Within r²SCAN, Li$_{2}$FeAlO$_{4}$ (space group I-42m) is found to have a crystallographic density D$_{x}$ of 3.21 g/cm³ and an E$_{coh}$ of 5.22 eV/atom.
Ba$_{6}$PtTe$_{8}$ (space group Fm-3m) was studied in r2SCAN+rVV10, where its E$_{form}$ equals -1.58 eV/atom.
Within HSE06, orthorhombic bismuth manganese trioxide is found to have an E$_{form}$ of -1.46 eV/atom.
Within r2SCAN+rVV10, MgThSe$_{3}$ (space group Pnma) is found to have a theoretical bandgap of 1.98 eV.
Within r²SCAN, RbFeO$_{2}$ (rubidium ferrite) (space group P6$_{3}$/mmc) is found to have an E$_{form}$ of -1.77 eV/atom.
BaCo2Se2 (space group I4/mmm) was studied in r²SCAN, where its E$_{form}$ equals -0.80 eV/atom.
Sr$_{3}$Mg$_{2}$Zn$_{4}$Ga$_{6}$ (space group I4/mmm) was studied in r²SCAN, where its volume equals 21.4 Å³/atom.
ScTiRh$_{2}$ (space group I4/mmm) was studied in r²SCAN, where its crystallographic density D$_{x}$ equals 7.94 g/cm³, its formation energy with respect to competing phases equals 45 meV/atom, its E$_{coh}$ equals 5.80 eV/atom and its electronic density of states at the Fermi level N(E$_{F}$) equals 0.74 per eV per atom.
Within r²SCAN, β-Ag2Te (space group P21/c) (temperature: 300, doping: 20) is found to have a complexity factor (n-type, 10²⁰ carriers/cm³, 300 K) of 2.3, a ratio of the maximum n-type power factor along the best axis to the worst-axis power factor at the same carrier concentration and 300 K of 1.2, a N$_{v}$*K* for holes (p = 10²⁰ cm⁻³, T = 300 K) of 2.0 and a thermoelectric power factor (PF) anisotropy ratio, best/worst axis, with hole doping optimised for the best axis (T = 300 K) of 10.6.
Na2CrS2 (space group Ibam) was studied in r²SCAN, where its maximum local moment m$_{max}$ equals 3.07 Bohr magnetons, its saturation magnetic polarisation J$_{s}$ equals 0.00 T and its min(E$_{non}$-FM) − E$_{FM}$ equals -191 meV per magnetic atom.
CsFeO2 (space group Fd-3m) was studied in r2SCAN+U, where its maximum local moment m$_{max}$ equals 3.64 Bohr magnetons, its saturation magnetic polarisation J$_{s}$ equals 0.00 T and its min(E$_{non}$-FM) − E$_{FM}$ equals -399 meV per magnetic atom. When CsFeO2 (Pbca) is measured, the ordered moment is 3.9 μB (for Fe, neutron powder diffraction).
Within PBE, Cd$_{3}$PCl$_{3}$ (space group P-3m1) is found to have a total magnetic moment per atom of 0.00 μB per atom.
Gd$_{6}$S$_{11}$ (space group P2) was studied in PBE, where its theoretical bandgap equals 0.41 eV.
Within HSE06, Pd$_{5}$Br$_{2}$Cl$_{8}$ (space group C2/m) is found to have a theoretical bandgap of 2.00 eV.
Within r²SCAN, Cs$_{3}$Mn$_{2}$AuO$_{4}$ (space group Pmna) is found to have a volume of 29.9 Å³/atom.
Within r²SCAN, Ti$_{4}$Co$_{3}$Cu (space group Im-3m) is found to have an E$_{form}$ of -0.31 eV/atom.
Sc$_{2}$Cu$_{5}$Al (space group R-3m) was studied in r²SCAN, where its total magnetic moment per atom equals 0.00 μB per atom.
TaOsBe (space group P-62m) was studied in r²SCAN, where its crystallographic density D$_{x}$ equals 14.91 g/cm³, its E$_{coh}$ equals 6.80 eV/atom and its electronic density of states at the Fermi level N(E$_{F}$) equals 0.969 per eV per atom.
CrGe (chromium monogermanide) (space group Amm2) was studied in r²SCAN, where its E$_{form}$ equals 0.05 eV/atom.
BaMg4GeSb2 (space group R-3m) was studied in HSEsol, where its theoretical minimum direct band gap equals 1.37 eV, its crystallographic density D$_{x}$ equals 4.14 g/cm³ and its formation energy with respect to competing phases equals 13 meV/atom.
CsMnTe$_{2}$ (space group I-4m2) was studied in PBE, where its crystallographic density D$_{x}$ equals 4.85 g/cm³, its formation energy with respect to competing phases equals 140 meV/atom, its E$_{coh}$ equals 2.83 eV/atom and its electronic density of states at the Fermi level N(E$_{F}$) equals 0.49 per eV per atom.
Within r²SCAN, Na$_{3}$Al$_{5}$O$_{9}$ (space group P-3m1) is found to have a theoretical bandgap of 4.65 eV.
Within r2SCAN+rVV10, CsTl$_{4}$Br$_{5}$ (space group C2/m) is found to have a crystallographic density D$_{x}$ of 6.90 g/cm³, a formation energy with respect to competing phases of 10 meV/atom and an E$_{coh}$ of 2.93 eV/atom.
Within r²SCAN, Li$_{2}$Ni$_{3}$CuSi$_{2}$ (space group P-4m2) is found to have a bulk elastic modulus of 152 GPa.